Computed values

crystal; symmetry; case; functional; remark; volume [Å³ per atom]; expt.
GeO6Sn2Zn3; P4mm, #99; -; r2SCAN+rVV10; -; 14.6; -
F5GaZn; Immm, #71; uniaxial strain ∥ [100]: -1.5%; r2SCAN meta-GGA; -; 12.4; -
Al2Mo4NbPt; Pm, #6; -; mBEEF; -; 15.2; -
ScFe2Ga4; I4/mmm; at 6 GPa; DFT (PBEsol); -; 13.5; -
CaCuOTe; P4/nmm; -; MS-B86bl; -; 23.4; -
thallium astatide; Fm-3m, #225; -; DFT-LDA; -; 41.2; -
Sb2O2Te; I4/mmm; -; r2SCAN meta-GGA; -; 18.7; -
AlCuSSe; I2_12_12_1, #24; -; HSE06 hybrid DFT; -; 20.2; -
CoGe3Hf2Pd3; Amm2, #38; -; SevenNet-l3i5 (machine-learned potential); doubtful: it relaxed to a cell whose proportions differ from the given one's by over 8%; 16.2; -
Al3GaInSb5; Cm, #8; biaxial ε∥ = -0.8%, (001) plane; r2SCAN meta-GGA; -; 30.2; -
silver aluminum selenide; P-4m2, #115; -; PET-MAD-S 1.6 (machine-learned potential); -; 24.5; AgAlSe2 (I-42d): volume 23.83 Å³/atom (diffraction)
CuGa2Rh4Zn; P4/mmm, #123; P4/mmm chemical order, 67% hetero-pairs; DFT (PBEsol); -; 13.2; -